Computed values

1. Y2C3N6 (C2/m, #12), -4.5% biaxial strain in the (001) plane: HSE06 calculated min. direct gap 3.650 eV, total energy per atom referenced to zero strain 29.86 meV atom⁻¹, avg. in-plane stress (+ = tension) -8.976 GPa
2. GaAl3N4 (P-43m, #215): B3LYP calculated min. direct gap 5.302 eV; vs expt.: Al0.75Ga0.25N (alloy, wurtzite, P63mc): band gap = 5.25 eV (film, 300 K, deep-UV photoluminescence)